crystal & space group & system & method & remark & calculated band gap [eV] & measured \\
\hline
Ge2SbS2I3 & Cmcm & at 1 GPa & PBEsol & - & 0.65 & - \\
SnTiCa$_2$O$_6$ & P4/mmm & - & HSE06 & - & 3.37 & - \\
titanium trisulfide & P2$_1$/m & - & GFN1-xTB (tight binding) & doubtful & 0.57 & optical gap = 1.07 eV (at an unstated temperature, from the photocurrent's spectrum, on interconnected ribbons) \\
cubic BaTiO3 & Pm-3m & +2.4% biaxial strain in the (111) plane & GW (G0W0@PBEsol) & - & 2.82 & unstrained BaTiO3 (Pm-3m): band gap = 3.41 eV (thermal gap from high-temperature equilibrium conductivity (above 600 C), conductivity minimum vs PO2) \\
hexagonal barium chloride & - & - & GW (G0W0@PBE) & - & 6.74 & - \\
ReSr$_3$H$_7$ & P6$_3$/mmc & -1.5% [0001] uniaxial strain & HSE06@PBE & - & 1.79 & - \\
vacancy-ordered double perovskite cesium hafnium chloride & - & - & PBEsol & - & 4.19 & optical gap = 5.6 eV (powder, photoluminescence excitation maximum of the intrinsic 375 nm emission) \\
Zn$_2$Cd$_4$S$_3$Se$_3$ & P3m1 & +1.5% biaxial (0001) strain at constant perpendicular cell length & LDA & - & 0.31 & - \\
Be$_2$KBO$_3$F$_2$ & R32 & +0.8% [11-20] uniaxial strain & HSE06@PBE & - & 8.03 & unstrained Be2KBO3F2 (R32): optical gap = 8.45 eV (UV absorption edge) \\
CsCl-type CdAu & - & +2.4% biaxial (001) strain at constant perpendicular cell length & revPBE & - & 0.00 & - \\
SnSi$_3$O$_8$ & P3 & - & PBE & - & 3.60 & - \\
wurtzite indium phosphide & P6$_3$mc & - & HSE06 & - & 1.54 & InP (P63mc): band gap = 1.42 eV (nanostructure, 300 K, photoluminescence) \\